[r²SCAN+rVV10, corrected for spin-orbit coupling] half-Heusler ZrCoSb: calculated VBM–CBM gap = 1.2 eV
[PBE] NdScO3 (Pnma): static k value = 28 [experimental value: static permittivity 27 (polycrystal, 298 K)]
[HSE06] spinel FeCr2O4: average volume per atom = 10 Å3/atom [experimental value: volume 10.50 Å³/atom (diffraction)]
[PBEsol] Sr2Nb2O7 (Cmc21, no. 36): average volume per atom = 14 Å3/atom [experimental value: volume 13.58 Å³/atom (diffraction)]
[r²SCAN+D3] Cu2MnAl Heusler alloy (Fm-3m, no. 225): a = 5.868 Å [experimental value: a = 5.95 Å (L21, 298 K)]
[PBEsol] spinel Sn3N4 (Fd-3m, no. 227): a = 9.038 Å [experimental value: a = 9.037 Å (γ, spinel)]
[LDA] B2 YRh (Pm-3m): average volume per atom = 19 Å3/atom [experimental value: volume 19.77 Å³/atom (diffraction)]
[PBE0] Bi3FeMo2O12 (C2/c, no. 15): ε_inf = 4.90